Calculations on Cu2InAlO4 [P-3m1] (-1.5% biaxial strain in the (10-10) plane) with DFT-PBEsol yield a V/N of 11.5 Å^3/atom.

Calculations on WAlN2 [P3m1] with AM05 yield a V/N of 11.0 Å^3/atom.

With DFT-PBE, we obtain for zinc metasilicate ilmenite (-0.75% strain applied along the [1-100] axis) a V/N of 9.3 Å^3/atom. As measured, unstrained ZnSiO3 (C2/c) has a volume of 11.05 Å³/atom (diffraction).

Calculations on Al4N3F3 [C2] (+2% biaxial strain in the (001) plane) with PET-OMAD-S+D3(BJ) (machine-learned potential) yield a V/N of 9.8 Å^3/atom.

With PET-OMat-S (machine-learned potential), we obtain for hexagonal nickel nitride (-2% equibiaxial strain in (0001)) a V/N of 9.7 Å^3/atom.

Calculations on MnFe2 [C2/m] (+1.2% strain applied along the [001] axis) with DFT-PBEsol yield a V/N of 10.6 Å^3/atom.

With PBE+D3(BJ), we obtain for Ag2P [P6/mmm] a V/N of 17.2 Å^3/atom.

With DFT-PBEsol, we obtain for ordered Mo0.5W0.5O3 [P4mm] (-1.2% equibiaxial strain in (110)) a V/N of 13.6 Å^3/atom.

With DFT (r2SCAN), we obtain for monoclinic zirconia a V/N of 11.8 Å^3/atom. In experiments on it, the volume is 11.72 Å³/atom (diffraction).

Calculations on indium nitride with DFT (LDA) yield a V/N of 15.3 Å^3/atom. Measurements on it find a volume of 15.39 Å³/atom (diffraction).

Calculations on CaCu5-type LaCo5 (+1% equibiaxial strain in (0001)) with DFT-PBEsol yield a V/N of 14.0 Å^3/atom. When unstrained LaCo5 (P6/mmm) is measured, the volume is 14.96 Å³/atom (diffraction).

With SevenNet-0 (machine-learned potential), we obtain for TiCuAl2 [Imm2] (+4.5% uniaxial strain along [010]) a V/N of 15.1 Å^3/atom.

With PET-OMat-S (machine-learned potential), we obtain for MnFeCo2 [P4/mmm] a V/N of 11.7 Å^3/atom.

Calculations on RuPtNi2 [R-3m] with PET-OMat-S (machine-learned potential) yield a V/N of 12.9 Å^3/atom.

With PET-OMat-S (machine-learned potential), we obtain for B82 Ni2In (pressurized to 6 GPa) a V/N of 13.5 Å^3/atom. When Ni2In (P63/mmc) at ambient pressure is measured, the volume is 12.97 Å³/atom (diffraction).

Calculations on NbZr2O6 [P-3m1] with DFT-PBEsol yield a V/N of 10.6 Å^3/atom.